Computed values

| Crystal | Symmetry | Case | lab value | Theory | Result |
|---|---|---|---|---|---|
| cadmium tin phosphide (CdSnP2) | R3m, rhombohedral | (11-20) face, 4.2 Å film | CdSnP2 (chalcopyrite, I-42d): electron affinity = 4.41 eV | PBE | electron affinity 4.17 eV |
| KInS2 | R-3m, rhombohedral | (11-20) face, 7.8 Å film | - | r²SCAN+rVV10 | electron affinity 2.56 eV |
| defect chalcopyrite CdAl2Se4 | I-4 | Au substituting for Cd, 1 in 5 | undoped CdAl2Se4 (I-4): band gap = 3.07 eV (single crystal, 85 K, transmittance and reflectance) | r2SCAN | calculated largest energy gap near the Fermi level 1.657 eV; calculated HOMO-LUMO gap 0.032 eV |
| Ga3Al2As5 | R3m, rhombohedral | - | Al0.40Ga0.60As (alloy, F-43m): band gap = 1.92 eV (film, 296 K, band-edge photoluminescence peak energy, composition by AES) | PBEsol | calculated electronic band gap 0.80 eV |
| InGa2P3 | Imm2 | - | - | PBEsol | lattice parameter a 3.937 Å; unit cell dimension b 11.83 Å; c 5.595 Å; calculated density 4.425 g/cm³; mean nearest-neighbor separation 2.381 Å; shortest interatomic contact 2.353 Å |
| CoPd | P-6m2, hexagonal | (11-20) face, 6.6 Å film | - | PBEsol | surface energy γ 2.14 J/m2 |
| SnGe3Se4 | Pm, monoclinic | - | - | rev-vdW-DF2 | calculated largest energy gap near the Fermi level 0.593 eV; calculated HOMO-LUMO gap 0.593 eV |
| RhCo3 | P-6m2 | - | - | PBE | net magnetic moment μ 1.41 Bohr magnetons per atom |